DFT results

We ran HSE06 on Al2SnTe in I-42d and found that its calculated widest gap near the Fermi level is 1.648 eV and its calculated gap between filled and empty levels is 1.648 eV.
We ran HSE06 on Sc substituting for Mg in MgSiO3 post-perovskite in Cmcm (1 in 6) and found that its calculated widest gap near the Fermi level is 5.047 eV, its calculated gap between filled and empty levels is 1.637 eV, its net spin moment of the cell is 1 μB and its largest spin moment on one atom is 0.589 μB. Experiment gives undoped MgSiO3 (enstatite, Pbca) a band gap of 8.8 eV (300 K, normal-incidence specular reflectance).
We ran HISS+SOC on In substituting for Ga (site 5 of 5) in Ga5Al2Sb7 in Cm (1 in 15) and found that its calculated widest gap near the Fermi level is 1.006 eV and its calculated gap between filled and empty levels is 1.006 eV.
We ran vdW-DF on a Fe-for-Mn substitution in ilmenite-type sodium manganese trichloride (1 out of 6) and found that its calculated widest gap near the Fermi level is 0.979 eV and its calculated gap between filled and empty levels is 0.208 eV.
We ran HSE06 on the neutral Cd self-interstitial in Cd2Zn4SeTe5 in P3m1 (36-site supercell) and found that its calculated widest gap near the Fermi level is 0.677 eV and its calculated gap between filled and empty levels is 0.423 eV.
We ran DD-PBE0 on a neutral missing Te atom (site 3 of 4) in CdZn5Te6 in R3 (24-site supercell) and found that its calculated widest gap near the Fermi level is 2.089 eV and its calculated gap between filled and empty levels is 2.089 eV.
We ran HSE06 on Br substituting for Te in Cu2HgSiSe2Te2 in C2 (1 in 8) and found that its calculated widest gap near the Fermi level is 0.760 eV and its calculated gap between filled and empty levels is 0.000 eV.
We ran HSE06 on Se substituting for Sb (site 2 of 2) in GaAlPSb in Pm (1 in 8) and found that its calculated widest gap near the Fermi level is 1.041 eV and its calculated gap between filled and empty levels is 0.000 eV.
When Co substituting for Si in orthorhombic MgSiN2 in Pna21 (1 in 8) is calculated with M06-SX (remark: doubtful: the run may have ended in a false, metastable or unconverged electronic or spin state), the calculated widest gap near the Fermi level is 1.729 eV, the calculated gap between filled and empty levels is 1.300 eV, the net spin moment of the cell is 3 μB and the largest spin moment on one atom is 2.539 μB. In experiments on undoped MgSiN2 (Pna21), the band gap is 5.6 eV (X-ray emission and absorption).
We ran PBEsol on an Al-for-Hg substitution in MgCdHgTe3 in Cm (1 out of 6) and found that its calculated widest gap near the Fermi level is 0.699 eV and its calculated gap between filled and empty levels is 0.000 eV.
We ran r2SCANh+SOC on a W-for-Mo substitution (site 1 of 2) in Mo2RuSe4 in P-1 (1 out of 8) and found that its calculated widest gap near the Fermi level is 0.948 eV and its calculated gap between filled and empty levels is 0.948 eV. Experiment gives undoped Mo2RuSe4 (Chevrel phase, R-3) a band gap of 1.3 eV.
When Cu substituting for Zn in CdZn2S2Te in Imm2 (10% Cu) is calculated with LDA, the calculated widest gap near the Fermi level is 0.351 eV and the calculated gap between filled and empty levels is 0.000 eV.
We ran r2SCAN on a neutral O interstitial in Ga4P3As in Cc (32-atom cell) and found that its calculated widest gap near the Fermi level is 1.428 eV and its calculated gap between filled and empty levels is 1.428 eV. Experiment gives GaP0.75As0.25 (alloy, F-43m) a band gap of 2.12 eV (300 K, indirect, single-crystal epitaxial film, optical measurement).
When a Sc-for-Ba substitution in CaC2-type barium peroxide (12.5% Sc-doped) is calculated with HSE06, the calculated widest gap near the Fermi level is 2.767 eV, the calculated gap between filled and empty levels is 2.767 eV, the net spin moment of the cell is 1 μB and the largest spin moment on one atom is 0.696 μB.
When a neutral Se vacancy in CsAuSe2S in C2/c (30-atom cell) is calculated with LDA, the calculated widest gap near the Fermi level is 1.132 eV and the calculated gap between filled and empty levels is 1.132 eV.
When Ag2VAsO6 in P-1 is calculated with DD-RSH-CAM, the calculated widest gap near the Fermi level is 3.801 eV and the calculated gap between filled and empty levels is 3.801 eV.
We ran r2SCAN on a Cr-for-Cu substitution in stannite-type CZTSe (1 out of 8) (remark: doubtful: the moment doesn't fit the electron count, so bands are partly filled on this k-mesh) and found that its calculated widest gap near the Fermi level is 0.259 eV and its calculated gap between filled and empty levels is 0.000 eV. In the lab, undoped Cu2ZnSnSe4 (I-4) shows a band gap of 1.04 eV.
We ran HSE06 on wurtzite aluminum nitride in P63mc and found that its calculated widest gap near the Fermi level is 5.615 eV and its calculated gap between filled and empty levels is 5.615 eV. When it is measured, the band gap is 6.2 eV (2H, 300 K).
We ran DD-RSH-CAM on a Pb-for-Zr substitution in monoclinic zirconium oxide in P21/c (1 out of 8) and found that its calculated widest gap near the Fermi level is 4.822 eV and its calculated gap between filled and empty levels is 4.822 eV. As measured, undoped ZrO2 (P21/c) has a band gap of 5.5 eV.
When a Sb-for-Be substitution in BeCN2 in I-42d (1 out of 12) is calculated with r2SCAN+rVV10, the calculated widest gap near the Fermi level is 1.631 eV and the calculated gap between filled and empty levels is 1.324 eV.
When a neutral missing Zn atom (3-fold site) in Zn2GeSiN4 in Pm (32-site supercell) is calculated with EV93, the calculated widest gap near the Fermi level is 1.398 eV and the calculated gap between filled and empty levels is 0.042 eV.
When a neutral In vacancy (site 2 of 2) in ScInAlN3 in P2/m (48-atom cell) is calculated with r2SCAN+D3(BJ), the calculated widest gap near the Fermi level is 1.838 eV and the calculated gap between filled and empty levels is 0.000 eV.
When a neutral missing S atom (site 3 of 5) in Pb10S9Se in C2/m (40-site supercell) is calculated with BEEF-vdW, the calculated widest gap near the Fermi level is 0.310 eV and the calculated gap between filled and empty levels is 0.310 eV.
We ran HSE06 on a neutral missing Mn atom (site 2 of 2) in MgMn2P2O8F2 in P-1 (30-site supercell) and found that its calculated widest gap near the Fermi level is 0.992 eV, its calculated gap between filled and empty levels is 0.140 eV, its net spin moment of the cell is 3 μB and its largest spin moment on one atom is 3.455 μB.
We ran B1WC on GdCuO2 in P63/mmc and found that its calculated widest gap near the Fermi level is 3.877 eV, its calculated gap between filled and empty levels is 3.877 eV and its largest spin moment on one atom is 6.821 μB.
We ran HSE06 on an As-for-Ti substitution in cubic perovskite strontium titanium oxide (1 out of 8) (remark: doubtful: the moment doesn't fit the electron count, so bands are partly filled on this k-mesh) and found that its calculated widest gap near the Fermi level is 3.263 eV, its calculated gap between filled and empty levels is 0.000 eV, its net spin moment of the cell is 0.500 μB and its largest spin moment on one atom is 0.137 μB. As measured, undoped SrTiO3 (perovskite, Pm-3m) has a band gap of 3.3 eV.
We ran HSE06 on an Y-for-Ba substitution in BaCaO2 in Pnma (1 out of 8) and found that its calculated widest gap near the Fermi level is 3.440 eV, its calculated gap between filled and empty levels is 0.542 eV, its net spin moment of the cell is 1 μB and its largest spin moment on one atom is 0.064 μB.
When SnGe2Si4 in Cm is calculated with r2SCAN-L, the calculated widest gap near the Fermi level is 0.364 eV and the calculated gap between filled and empty levels is 0.364 eV.
When Hg substituting for Cd in Ag2CdSiSe3Te in Cm (1 in 4) is calculated with HSE06, the calculated widest gap near the Fermi level is 1.077 eV and the calculated gap between filled and empty levels is 1.077 eV.
When a Cl-for-O substitution (4-fold site) in ZnVO3 in Cmcm (1 out of 18) is calculated with PBEsol, the calculated widest gap near the Fermi level is 1.904 eV and the calculated gap between filled and empty levels is 0.000 eV.
When Ge2SSe in P3m1 is calculated with HISS, the calculated widest gap near the Fermi level is 0.552 eV and the calculated gap between filled and empty levels is 0.552 eV. Experimentally, Ge2SSe (alloy, Pnma) has a band gap of 1.28 eV (optical absorption).
We ran HSE06 on a Sb-for-Pb substitution (6-fold site) in Pb3O4 (lead tetroxide) in P42/mbc (1 out of 12) and found that its calculated widest gap near the Fermi level is 1.289 eV and its calculated gap between filled and empty levels is 0.000 eV. As measured, Pb3O4 (P42/mbc) has a band gap of 2.1 eV (n-type).